First-principles data

| Crystal | Symmetry | System | Functional | Remark | Atomic volume [Å³ per atom] | lab value |
|---|---|---|---|---|---|---|
| C8H32B6CrO2 | P21/c | - | r²SCAN+rVV10 | not the ground state; doubtful: the run may have ended in a false, metastable or unconverged electronic or spin state | 7.9 | volume = 8.84 Å³/atom (193 K, diffraction) |
| Ni$_{7}$Ge | P$\bar{6}$m2 | under biaxial strain of +2.4% in the (0001) plane | DFT (r2SCAN) | doubtful | 11.1 | - |
| AgCu$_{2}$In$_{5}$ | Cm | under biaxial strain of -2.4% in the (001) plane | HSE12 | - | 20.5 | - |
| CH$_{8}$N$_{4}$O$_{4}$Te | P$\bar{1}$ | under biaxial strain of +1% in the (100) plane | r²SCAN+rVV10 | - | 9.2 | - |
| Ni$_{7}$Ge$_{2}$Si$_{2}$ | P3m1 | at 9 GPa | DFT (PBEsol) | - | 11.1 | - |
| PtGe$_{4}$ | P3$_{1}$21 | - | DFT (PBEsol) | - | 17.8 | - |
| Sr2Ca2Sb2Se | I4/mmm | - | DFT (r2SCAN) | - | 35.0 | - |
| Ba$_{2}$CaUO$_{6}$ | Fm$\bar{3}$m | - | hybrid DFT (HSE06) | - | 16.4 | - |
| NbAg$_{2}$ | Immm | - | HISS | - | 17.1 | - |
| ZnO | P3m1 | - | rigid-ion Morse (force field) | - | 11.7 | ZnO (P63mc): volume = 11.80 Å³/atom (diffraction) |
| Ga2YB2N5 | R3m | - | DFT (PBEsol) | - | 10.2 | - |
| xenon | P6$_{3}$/mmc | at 6 GPa | rVV10 | - | 38.7 | - |
| BaSrCaRuO6 | F-43m | - | DFT (r2SCAN) | not the ground state | 14.2 | - |
| rubidium calcium hydride | Pm$\bar{3}$m | - | DFT (r2SCAN) | - | 18.5 | volume = 18.80 Å³/atom (diffraction) |
| polar orthorhombic hafnia | Pca2$_{1}$ | - | DFT (r2SCAN) | - | 11.0 | HfO2 (P21/c): volume = 11.53 Å³/atom (diffraction) |
| TaPCl | Cm | under biaxial strain of -1% in the (001) plane | vdW-DF-C09 | - | 18.5 | - |
| As$_{2}$TeO$_{6}$ | Cmce | - | DFT (PBEsol) | - | 13.8 | - |
| Na$_{6}$CdSn$_{2}$ | C2/m | under biaxial strain of -1% in the (100) plane | DFT (r2SCAN) | - | 28.5 | - |
| W$_{3}$CrMn$_{8}$ | P3m1 | - | DFT (PBEsol) | - | 11.7 | - |
| MnRuSi$_{2}$ | P2$_{1}$ | - | DFT (PBEsol) | - | 12.1 | - |
| PdNiCuSn | Pmmm | - | DFT (PBEsol) | - | 14.0 | - |
| Ti$_{2}$Bi | I4/mmm | at 6 GPa | DFT (r2SCAN) | - | 19.2 | - |
| TiPtAl$_{2}$ | P4/mmm | - | PET-OMat-S (machine-learned potential) | - | 15.5 | - |
| Ti$_{2}$FeCoSb$_{2}$ | R3m | - | BEEF-vdW | - | 17.4 | - |
| Sr$_{2}$Ca$_{4}$SeTe$_{5}$ | C2/m | - | DFT (PBEsol) | - | 31.8 | - |
| TcPt$_{3}$O$_{6}$ | Cmmm | under biaxial strain of +1.5% in the (010) plane | DFT (r2SCAN) | - | 11.5 | - |
| selenium trioxide | Cmcm | - | r²SCAN+D3(BJ) | - | 18.9 | SeO3 (P-421c): volume = 15.32 Å³/atom (diffraction) |
| GeSiC | Ima2 | at 9 GPa | GFN1-xTB (tight binding) | doubtful: it relaxed to a cell whose proportions differ from the given one's by over 8% | 13.3 | - |
| AuIn | P2$_{1}$/m | - | DFT (PBEsol) | doubtful: it relaxed to a cell whose proportions differ from the given one's by over 8% | 20.7 | - |
| Mn$_{2}$Al$_{3}$Ga$_{3}$ | C222 | - | hybrid DFT (HSE06) | doubtful | 16.1 | - |
| In$_{2}$SnS | I$\bar{4}$2d | under biaxial strain of +4.5% in the (001) plane | WC | - | 32.0 | - |
| Pt$_{3}$Ni$_{2}$Al | Cmmm | - | EAM (force field) | - | 13.4 | - |